Calculated properties

orthorhombic Ti5Si(100) slab [Cmmm], 5.9 Å film by r2SCAN+rVV10 => surface energy γ 2.0 J m-2
orthorhombic TiMn2Pt3 [Cmmm] by DFT (LDA) (remark: not the ground state) => density of states within about 0.4 eV of the Fermi energy 0.814 states/eV per atom, spin polarization P close to the Fermi level -20.12 %, maximum local spin moment 3.615 μB
Ti4Fe3Ni [Pmmm], Ta substituting for Ti (next to 8 Fe), 1 in 16 by DFT-HSE06 => density of states within about 0.4 eV of the Fermi energy 0.488 states/eV per atom
MgZn2S2Se [Cm], neutral S-on-Se antisite, 36-atom cell by DD-r2SCANH => calculated largest gap near EF 3.951 eV, calculated gap between the highest occupied and lowest unoccupied levels 3.951 eV
SrPtAuAl5 [Imm2], (100) surface, 4.1 Å film by DFT-PBEsol => E_vac − EF 3.8 eV
hexagonal Y3AgAl3Ge2(10-10) slab [P-62m], 18.1 Å film by DFT-PBEsol => surface energy γ 1.2 J m-2
FeAs4 [C2/m], (110) surface, 10.5 Å film by MACE-MPA-0 (machine-learned potential) => surface energy γ 1.1 J m-2
BaIrGa2 [P63/mmc], Pb substituting for Ga, 1 in 16 by optB88-vdW => density of states within about 0.4 eV of the Fermi energy 0.661 states/eV per atom
orthorhombic TlSn2Br5 [Fmmm], antimony atom occupying a tin lattice site, 1 in 8 by vdW-DF3-opt1 (remark: doubtful: it includes the strain energy of another functional's geometry) => substitution energy 1.8 eV
orthorhombic ordered Zn0.2Hg0.8S0.4Se0.6 [F222] by DFT-r2SCAN => crystal density 7.276 g cm⁻³, mean NN distance 2.565 Å, average distance between Zn and its 4 nearest neighbours 2.394 Å
delafossite ScAgO2 [R-3m], hydrogen atom occupying an oxygen lattice site, 1 in 26 by DFT-r2SCAN => unit cell dimension a 3.206 Å, c-axis length 18.68 Å, average distance from the impurity site to the 4 nearest atoms 2.196 Å, ΔV/V (per-atom volumes) 0.544 %
rhombohedral Rb5CuBi2 [R-3m] by PET-OMat-S+D3(BJ) (machine-learned potential) => B0 14 GPa
tetragonal VMo2 [I4/mmm] by DFT-PBEsol => cell volume per atom 14 Å3/atom
SrGa2Al6 [P4/mmm], neutral Al vacancy (site 3 of 3), 36-atom cell, from the pure elements by rMS-RPBEl (remark: doubtful: it includes the strain energy of another functional's geometry) => defect formation energy 0.8 eV
YbFeGe [C2/m], (010) surface, 4.1 Å film by DFT-HSE06 => net magnetization 0.8 μB/atom
hexagonal Mg3Y3CuZn2 [P-62m] by r2SCAN-L (remark: doubtful: it includes the strain energy of another functional's geometry) => formation energy -0.3 eV per atom
monoclinic Pd5Te [C2/m] by PET-OMat-S (machine-learned potential) => Hill shear modulus 32.18 GPa, E_Hill 89.35 GPa, Poisson's ratio (Voigt–Reuss–Hill average) 0.388, longitudinal acoustic velocity (polycrystalline average) 4.004 km s⁻¹, S-wave velocity of the polycrystalline material 1.710 km s⁻¹, Debye temperature from elastic constants 225.6 K
hexagonal CaRh6Ge3Sb [P-6m2] by DFT-r2SCAN => density of states within about 0.4 eV of the Fermi energy 0.376 states/eV per atom
hexagonal WNi2(10-10) slab [P6/mmm], 14.0 Å film by DFT-HSE06 => density of states within about 0.2 eV of the Fermi energy 0.627 states/eV per atom
tetragonal FeRhCo2 [I-4m2] by DFT-r2SCAN => unit cell dimension a 3.660 Å, c-axis length 7.255 Å
hexagonal Ni3Sn(0001) slab [P63/mmc], 6.3 Å film by DFT-r2SCAN => calculated E_gap 0.0 eV; vs measured: bulk Ni3Sn (P63/mmc): band gap = 0 eV (metallic, no gap)
monoclinic Cs2AgCl7 [C2/m], neutral chlorine vacancy (2-fold site), 30-atom cell by DFT-PBEsol => total magnetic moment per cell 1 μB, maximum local spin moment 0.238 μB
monoclinic Cs2CdPbO4 [P2/m] by DFT-PBEsol => cell volume per atom 18 Å3/atom
rhombohedral Ir8SiO15 [R3], close pair by PET-OMAD-S (machine-learned potential) (remark: doubtful) => pairwise interaction energy ΔE_int (positive = repulsive) 1.866 eV